{"compound": "ruthenium carbide (Ru7C)", "space_group": "P-3m1, trigonal", "method": "r²SCAN", "computed Eg [eV]": 0.00}
{"compound": "gallium silicide (GaSi5)", "space_group": "P-3m1, trigonal", "method": "r²SCAN", "crystallographic density Dx [g/cc]": 2.90, "decomposition energy (negative if stable) [meV atom⁻¹]": 26, "electronic density of states at the Fermi level N(EF) [per eV per atom]": 0.06}
{"compound": "manganese silver arsenide (MnAgAs)", "space_group": "P4/nmm, tetragonal", "method": "r²SCAN", "formation energy from the elements [eV per atom]": -0.21}
{"compound": "Ca-Ru-In compound Ca2RuIn", "space_group": "C2/m, monoclinic", "method": "r²SCAN", "volume [Å^3/atom]": 26.1}
{"compound": "FeAuSe2", "space_group": "Ibam", "method": "r2SCAN+rVV10", "magnetic moment [Bohr magnetons per atom]": 0.00}
{"compound": "Lu-Ta-Os-Sn compound LuTaOs4Sn2", "space_group": "P4/mmm, tetragonal", "system": "(0 0 1) surface", "method": "r²SCAN", "surface energy per unit area [J m⁻²]": 2.27}
{"compound": "RuVO5", "space_group": "P2/c", "method": "r2SCAN+rVV10", "magnetic moment [Bohr magnetons per atom]": 0.00}
{"compound": "niobium nitride (Nb3N)", "space_group": "C2/m, monoclinic", "method": "r²SCAN", "bulk modulus B [GPa]": 221}
{"compound": "iron molybdenum oxide (Fe4Mo3O15)", "space_group": "R3, rhombohedral", "method": "r2SCAN+U", "bulk modulus B [GPa]": 52}
{"compound": "rhenium osmium boride (Re5Os4B)", "space_group": "P-6m2, hexagonal", "method": "r²SCAN", "bulk modulus B [GPa]": 406}
{"compound": "CuFe(BO3)2", "space_group": "R-3, rhombohedral", "method": "r2SCANh", "computed Eg [eV]": 1.72}
{"compound": "K2VO(SO4)2", "space_group": "Cc", "method": "HSE", "B (HSE06) [GPa]": 28, "modulus of rigidity from HSE06 [GPa]": 16, "elastic modulus E at the HSE06 level [GPa]": 40}
{"compound": "Sr4Ni3O9", "space_group": "P321", "method": "r2SCAN+U", "computed Eg [eV]": 1.64}
{"compound": "MgHg2Se3", "space_group": "Imm2", "method": "r2SCAN+rVV10", "magnetic moment [Bohr magnetons per atom]": 0.00}
{"compound": "zirconium tin sulfide (ZrSnS3)", "space_group": "Pnma, orthorhombic", "system": "spin polarization neglected", "method": "r2SCAN+rVV10", "computed Eg [eV]": 1.18, "experiment": "ZrSnS3 (Pnma): band gap 1.16 eV (powder, optical measurement)"}
{"compound": "Mn-Pt-Al compound MnPtAl2", "space_group": "P4/mmm, tetragonal", "method": "r²SCAN", "remark": "the magnetic order is undecided", "magnetic moment [Bohr magnetons per atom]": 0.00}
{"compound": "V6Si4O13F2", "space_group": "P-1, triclinic", "method": "derived from the RPA on the spins' coupling (on r2SCAN+U's orbitals)", "EFM − E_AFM for the lowest antiparallel configuration (RPA) [meV per magnetic atom]": 262}
{"compound": "barium aluminum rhodium oxide (BaAlRhO4)", "space_group": "P2/c, monoclinic", "method": "r²SCAN", "computed Eg [eV]": 2.33}
{"compound": "La-Pt-Cu-Au compound La3Pt2CuAu3", "space_group": "P-62m, hexagonal", "method": "r²SCAN", "formation energy from the elements [eV per atom]": -0.94}
{"compound": "calcium lanthanum oxide (CaLaO2)", "space_group": "R-3m, rhombohedral", "method": "r²SCAN", "crystallographic density Dx [g/cc]": 5.68, "decomposition energy (negative if stable) [meV atom⁻¹]": 87, "cohesive energy [eV per atom]": 5.98, "electronic density of states at the Fermi level N(EF) [per eV per atom]": 0.34}
{"compound": "Be2SiON2", "space_group": "I-4m2, tetragonal", "method": "r²SCAN", "modulus of rigidity [GPa]": 181, "elastic modulus (E) [GPa]": 433}
{"compound": "lanthanum molybdenum arsenide (La3MoAs5)", "space_group": "P21/c, monoclinic", "method": "r2SCAN+rVV10", "decomposition energy (negative if stable) [meV atom⁻¹]": 111, "cohesive energy [eV per atom]": 4.99, "electronic density of states at the Fermi level N(EF) [per eV per atom]": 0.22}
{"compound": "zirconium cobalt silicide (Zr3Co4Si4)", "space_group": "I4/mmm, tetragonal", "method": "r²SCAN", "volume [Å^3/atom]": 14.2}
{"compound": "chromium germanide (Cr25Ge3)", "space_group": "P-4m2, tetragonal", "method": "r²SCAN", "bulk modulus B [GPa]": 70}